Crystal	Symmetry	System	lab value	Theory	Remark	Result
BaCa2NSb	P4/mmm	O incorporated on the N sublattice, 25% O-doped	-	GGA-PBE	-	lattice constant a 4.974 Å; mean distance from the doped site to its 6 nearest neighbours 2.614 Å; change in volume per atom -0.727 %
Sr2ZnN2	I4/mmm	-	a = 3.857, c = 12.935 Å (diffraction)	GGA-PBEsol	-	lattice constant a 3.816 Å; lattice constant c 12.69 Å
CoFe2Pd	P4/mmm	-	-	GGA-PBE	-	lattice constant a 2.754 Å; lattice constant c 6.744 Å; density 8.996 g/cm³; mean distance to the nearest neighbour 2.521 Å; shortest distance between two atoms 2.463 Å
CHf3N3Ti	R3m	B incorporated on the N sublattice (site 1 of 3), 16.7% B-doped	-	GGA-PBE	-	lattice constant a 3.211 Å; lattice constant c 31.32 Å; mean distance from the doped site to its 6 nearest neighbours 2.283 Å; change in volume per atom 2.312 %
FePtNi4	P3m1	-	-	GGA-PBEsol	-	lattice constant a 2.561 Å; lattice constant c 12.24 Å
dyscrasite (Ag3Sb)	Pmm2	-	a = 2.979, b = 4.813, c = 5.215 Å (diffraction, on the paper's own axes)	DFT-LDA	doubtful: the k-mesh, or the interpolation on it, may be too coarse	lattice constant a 3.240 Å; lattice constant b 4.592 Å; lattice constant c 4.920 Å
CoF4Fe	Cmmm	-	-	GGA-PBE	-	lattice constant a 6.690 Å; lattice constant b 6.787 Å; lattice constant c 3.243 Å
C2SiW	P63mc	-	-	GGA-PBE	-	lattice constant a 3.107 Å; lattice constant c 11.28 Å; density 8.309 g/cm³; mean distance to the nearest neighbour 1.944 Å; shortest distance between two atoms 1.884 Å
NaI	Fm-3m	Te substituting for I, 25% Te	-	GGA-PBEsol	-	lattice constant a 6.377 Å; mean distance from the doped site to its 6 nearest neighbours 3.189 Å; change in volume per atom -0.703 %
Co2CuAl	C2/c	-	-	GGA-PBEsol	-	lattice constant a 8.654 Å; lattice constant b 5.022 Å; lattice constant c 4.440 Å; density 7.689 g/cm³; mean distance to the nearest neighbour 2.461 Å; β of the conventional cell 111.1 °
stannite-type copper manganese tin sulfide	-	Pd incorporated on the Cu sublattice, 12.5% Pd-doped	-	GGA-PBEsol	-	lattice constant a 5.427 Å; lattice constant c 10.68 Å; mean distance from the doped site to its 4 nearest neighbours 2.356 Å; change in volume per atom 0.286 %
FeNiSb	R3m	Co incorporated on the Ni sublattice, 1 in every 8 substituted	-	r2SCAN meta-GGA	-	lattice constant a 4.082 Å; lattice constant c 10.26 Å; mean distance from the doped site to its 8 nearest neighbours 2.506 Å; change in volume per atom -0.071 %
wolfram (W)	-	substitutional Nb, 1 in every 32 substituted	-	GGA-PBEsol	-	lattice constant a 3.158 Å; mean distance from the doped site to its 8 nearest neighbours 2.748 Å; change in volume per atom 0.327 %
BiSSbTe2	R3m	-	-	PBE+D3(BJ)	-	lattice constant a 4.191 Å; lattice constant c 28.86 Å; density 7.012 g/cm³; mean distance to the nearest neighbour 2.923 Å; mean spacing of the layers 9.620 Å
Au3CdIn3Pd5Sn3	P31m	distant pair	-	r2SCAN meta-GGA	-	lattice constant a 7.803 Å; lattice constant c 11.39 Å; shortest distance between the two Cd atoms 5.693 Å
BiLaOTe2	Cmme	-	-	GGA-PBEsol	-	lattice constant a 5.999 Å; lattice constant b 6.009 Å; lattice constant c 15.79 Å